DFT results

Compound & Symmetry & System & observed & Functional & Remark & Volume [A^3/atom] \\
\hline
MoN2F4 & P-1 & +1.6% uniaxial strain along [100] & - & rVV10 & - & 16.2 \\
Ni$_{3}$In$_{2}$Ge & P6/mmm & - & - & HISS & - & 15.7 \\
Zn$_{3}$MoO$_{6}$ & R3 & biaxially strained by +1% in the (0001) plane & - & DFT-PBEsol & - & 10.9 \\
BaPdGe$_{3}$ & I4mm & - & - & optB88-vdW & - & 23.3 \\
In$_{2}$Al$_{2}$N$_{3}$P & C2 & - & - & DFT-PBEsol & - & 14.7 \\
WRh$_{4}$ & I4/mmm & - & - & DFT-r2SCAN & - & 14.2 \\
IrRh5Si4 & C2/m & - & - & DFT-r2SCAN & - & 13.9 \\
NaRbK$_{2}$OI$_{2}$ & I4mm & - & - & DFT-r2SCAN & - & 34.3 \\
CaPb$_{4}$S$_{5}$ & I4/m & - & - & PET-OMat-S (machine-learned potential) & - & 26.4 \\
NaCd$_{2}$AlS$_{4}$ & I$\bar{4}$2m & - & - & AM05 & - & 24.0 \\
Ge$_{3}$S$_{3}$Se$_{2}$Te & P3m1 & - & - & rVV10 & - & 23.0 \\
SnPtS$_{2}$Se$_{2}$ & P$\bar{6}$m2 & - & - & DFT (LDA) & - & 20.7 \\
Hg$_{3}$ZnSeTe$_{3}$ & Pmm2 & biaxially strained by +0.8% in the (001) plane & - & Stillinger-Weber (force field) & - & 31.1 \\
WPtMo2S8 & P-6m2 & - & - & BEEF-vdW & - & 20.0 \\
CaNb$_{2}$Pt$_{2}$ & I4/mmm & - & - & DFT-r2SCAN & - & 20.7 \\
ordered Zr$_{3}$Se$_{0.5}$S$_{1.5}$ & Amm2 & - & - & r²SCAN+D3(BJ) & - & 19.7 \\
Mg$_{4}$Zn$_{2}$Te$_{3}$S$_{3}$ & P1 & - & - & DFT-r2SCAN & - & 26.3 \\
anti-Ruddlesden–Popper Ca$_{4}$Bi$_{2}$O & - & - & - & mBEEF & - & 27.2 \\
Pd$_{7}$Pb & I4/mmm & - & - & PET-OMAD-S (machine-learned potential) & - & 15.5 \\
MnGaSi & I4/mmm & +2% biaxial strain in the (001) plane & - & DFT-PBEsol & - & 13.5 \\
CaRhSi & P4/nmm & - & - & DFT-r2SCAN & - & 19.5 \\
HfNBr & Pmmn & - & volume = 21.12 Å³/atom (diffraction) & PET-MAD-S 1.6+D3(BJ) (machine-learned potential) & - & 21.1 \\
BaAg2SiS3Se & P1 & - & - & PET-OMat-S+D3(BJ) (machine-learned potential) & - & 23.2 \\
BaMn2SbAs & I4mm & - & - & DFT-PBEsol & not the ground state & 21.4 \\
K$_{3}$P & P6$_{3}$/mmc & biaxially strained by +2.4% in the (0001) plane & - & vdW-DF-cx & - & 36.1 \\
Ga$_{2}$SSe$_{2}$ & I4$_{1}$md & - & - & r²SCAN+rVV10 & - & 27.0 \\
V$_{3}$Ag$_{4}$ & P6/mmm & - & - & DFT-PBEsol & - & 15.1 \\
Sr$_{4}$As$_{2}$ClBr & P2/m & biaxially strained by +2% in the (100) plane & - & rev-vdW-DF2 & - & 32.7 \\
HfTi$_{2}$AlB & P4/mmm & - & - & r²SCAN+SOC & - & 16.5 \\
O1-NiO$_{2}$ & - & - & - & DFT (LDA) & - & 9.2 \\
ordered Zn$_{0.25}$Hg$_{0.75}$S & Amm2 & - & - & DFT (LDA) & - & 24.3 \\
Pb4Se3Te & Cmmm & - & - & DFT (LDA) & - & 28.8 \\